{"compound": "NaCl-type CsH", "method": "optB88-vdW", "lattice parameter a [Å]": 6.292, "measured": "a = 6.38 Å (NaCl type (B1))"}
{"compound": "K2 Pd1 Se10", "space_group": "Pbam", "system": "r2SCAN+rVV10 optimized structure", "method": "mTASK", "calculated direct band gap [eV]": 1.49}
{"compound": "NH4Cl", "space_group": "P-43m", "method": "vdW-DF2", "V/N [A^3/atom]": 10.0}
{"compound": "As1 S4 Tl3", "space_group": "Pnma", "method": "revTPSS", "lattice parameter a [Å]": 8.964, "b lattice parameter [Å]": 10.795, "c-axis length [Å]": 9.163, "measured": "a = 8.894, b = 10.855, c = 9.079 Å (diffraction, on the paper's own axes)"}
{"compound": "Eu1 Ge1 K2 Se5", "space_group": "P2_1/c", "method": "PBEsol", "E_form [eV/atom]": -1.04}
{"compound": "Cl2 Cu1 O2 Sr2", "space_group": "I4/mmm", "method": "PBE0", "V/N [A^3/atom]": 17.9, "measured": "volume 17.63 Å³/atom (diffraction)"}
{"compound": "P2 Se5", "space_group": "P2_1/c", "system": "r2SCAN+rVV10 optimized structure", "method": "DD-RSH-CAM with spin-orbit coupling", "calculated energy band gap [eV]": 2.28}
{"compound": "C15 YRh2", "method": "rVV10", "V/N [A^3/atom]": 18.3, "measured": "volume 17.49 Å³/atom (diffraction)"}
{"compound": "rock-salt RbI", "space_group": "Fm-3m", "method": "LAK", "incompressibility [GPa]": 14, "measured": "bulk modulus 11 GPa (B1 (NaCl-type))"}
{"compound": "B3 Cs1 Ge1 O7", "space_group": "Pna2_1", "method": "PBE+D3", "lattice parameter a [Å]": 9.630, "b lattice parameter [Å]": 9.861, "c-axis length [Å]": 7.052, "measured": "a = 9.542, b = 9.823, c = 7.009 Å (293 K, diffraction, on the paper's own axes)"}
{"compound": "B1 Co2", "space_group": "I4/mcm", "method": "RPBE", "lattice parameter a [Å]": 4.986, "c-axis length [Å]": 4.310, "measured": "a = 5.014, c = 4.215 Å"}
{"compound": "La1 Te3", "space_group": "Cmcm", "method": "LAK", "V/N [A^3/atom]": 35.2}
{"compound": "Cl2 Yb1", "space_group": "Pbca", "method": "r2SCAN0", "calculated energy band gap [eV]": 4.42}
{"compound": "cubic GaAs", "method": "PBE+D3", "TO phonon frequency at Γ [cm-1]": 264, "measured": "zone-centre TO phonon 268.2 cm⁻¹ (300 K, FTIR reflectivity fit)"}
{"compound": "Cd1 Sb1", "space_group": "Pbca", "method": "r2SCAN0", "V/N [A^3/atom]": 28.9, "measured": "volume 28.46 Å³/atom (diffraction)"}
{"compound": "CaNb2O6", "space_group": "Pbcn", "system": "on the r2SCAN structure", "method": "HSE06", "calculated direct band gap [eV]": 5.43}
{"compound": "Ca2 N1", "space_group": "R-3m", "method": "OFR2, Reuss's bound, as under hydrostatic pressure", "incompressibility [GPa]": 35, "measured": "bulk modulus 45 GPa (synchrotron powder XRD in a diamond-anvil cell at room temperature)"}
{"compound": "Br9 Cs3 Sb2", "space_group": "P-3m1", "method": "PBE+D3", "V/N [A^3/atom]": 37.6, "measured": "volume 37.80 Å³/atom (diffraction)"}
{"compound": "orthorhombic FeSi2", "method": "rVV10", "lattice parameter a [Å]": 9.931, "b lattice parameter [Å]": 7.803, "c-axis length [Å]": 7.859, "measured": "a = 9.863, b = 7.791, c = 7.833 Å (diffraction, on the paper's own axes)"}
{"compound": "sanmartinite (ZnWO4)", "method": "optB86b-vdW", "E_form [eV/atom]": -2.09, "measured": "formation enthalpy -1231 kJ/mol (298 K, Kubaschewski's thermochemical tables)"}
{"compound": "Ba1 Na1 O9 P3", "space_group": "P2_12_12_1", "method": "AM05", "calculated energy band gap [eV]": 5.55}
{"compound": "Al", "space_group": "Fm-3m", "system": "single point on the r2SCAN geometry", "method": "RPA", "incompressibility [GPa]": 85, "measured": "bulk modulus 70 GPa"}
{"compound": "B4 Ce1", "space_group": "P4/mbm", "method": "r2SCANh", "lattice parameter a [Å]": 7.228, "c-axis length [Å]": 4.115, "measured": "a = 7.205, c = 4.091 Å (tetragonal)"}
{"compound": "demicheleite-(I) (BiSI)", "method": "vdW-DF2", "E_form [eV/atom]": -0.44, "measured": "formation enthalpy -121.7 kJ/mol, or -0.4204 eV/atom (powder, 298 K, EMF of concentration cells)"}